[DFT-r2SCAN] BaSrHfS4 in Cmmm, -0.5% biaxial strain in the (001) plane: atomic volume = 27 Å^3/atom
[SevenNet-0 (machine-learned potential)] hexagonal Cs2Zn2SbP in P-6m2: atomic volume = 33 Å^3/atom
[MACE-MPA-0 (machine-learned potential)] rhombohedral Ga4BAs4Sb in R3m: atomic volume = 23 Å^3/atom
[DFT-PBEsol] cubic CuIr7 in Fm-3m: atomic volume = 14 Å^3/atom
[SevenNet-l3i5 (machine-learned potential)] tetragonal VMn2Al5 in I4/mmm: atomic volume = 14 Å^3/atom
[DFT-r2SCAN] hexagonal Ni5Cu in P-6m2, under biaxial strain of +1.5% in the (0001) plane: atomic volume = 11 Å^3/atom
[r²SCAN+D3(BJ)] C4HClN2S2 in P21/c, at 1 GPa: atomic volume = 15 Å^3/atom [lab value: C4HClN2S2 (P21/c) at ambient pressure: volume 16.40 Å³/atom (100 K, diffraction)]
[HSE06+D3] monoclinic C5H8Te3 in C2/c, under 4 GPa pressure: atomic volume = 12 Å^3/atom
[DFT-r2SCAN] monoclinic Ni8As2P in C2/m, under biaxial strain of +1.6% in the (001) plane: atomic volume = 12 Å^3/atom
[PET-OMat-S (machine-learned potential)] orthorhombic BAl3P4 in Amm2: atomic volume = 18 Å^3/atom
[DFT-HSE06] LaGaO3 in Imma: atomic volume = 12 Å^3/atom [lab value: LaGaO3 (Pnma): volume 11.74 Å³/atom (diffraction)]
[r²SCAN+rVV10] monoclinic HfVPtS6 in Cm: atomic volume = 20 Å^3/atom
[DFT-PBEsol] rhombohedral V3Mo3RhGa in R3: atomic volume = 14 Å^3/atom
[SevenNet-0 (machine-learned potential)] rhombohedral Hg4SSe2Te in R3m, under biaxial strain of +0.75% in the (10-10) plane: atomic volume = 31 Å^3/atom
[PET-OMAD-S+D3(BJ) (machine-learned potential)] AgInTe2 in I-42d: atomic volume = 32 Å^3/atom [lab value: volume 33.02 Å³/atom (diffraction)]
[optPBE-vdW] Sn3Si2 in R-3m, at 0.5 GPa: atomic volume = 30 Å^3/atom